Cs4Sn3PbSb4 (P3m1) (-2.4% biaxial strain in the (10-10) plane) was studied in DFT (PBEsol), where its total energy per atom referenced to zero strain equals 5.022 meV per atom and its mean biaxial stress (tension positive) equals -0.842 GPa. LiSrCuF$_6$ (P312) was studied in DFT (PBEsol) (remark: doubtful), where its effective mass of electrons equals 4.14 m_0. Within r2SCAN meta-GGA, BeCd2O3 (Imm2) is found to have a ΔH$_f$ of -1.64 eV per atom. ScPdSn (F-43m) was studied in vdW-DF3-opt1, where its electronic DOS in a window of about ±0.2 eV centered on the Fermi energy equals 0.941 states/eV per atom and its avg. Fermi velocity v$_F$ equals 3.357 10⁵ m/s. Within BEEF-vdW, Cd$_4$S$_2$SeTe (P3m1) is found to have a softest optical mode frequency at q = 0 (negative if unstable) of 24.65 cm-1. Within r²SCAN+D3(BJ), Sb$_2$O$_3$ (P2$_1$/c) (-1.2% (010) biaxial strain) (remark: doubtful: it relaxed to a cell whose proportions differ from the given one's by over 8%; without LO-TO splitting) is found to have an ω$_{max}$(Γ) of 691 cm-1. As measured, unstrained Sb2O3 (Pccn) has a highest zone-centre phonon of 683.3 cm⁻¹ (powder, Raman). Zn$_3$As$_2$O$_8$ (P$\bar{1}$) was studied in MACE-MPA-0 (machine-learned potential) (remark: without LO-TO splitting), where its ω$_{max}$(Γ) equals 815 cm-1. Within HSE03, LaNiGa5 (P4/mmm) (remark: without LO-TO splitting) is found to have an ω$_{max}$(Γ) of 216 cm-1.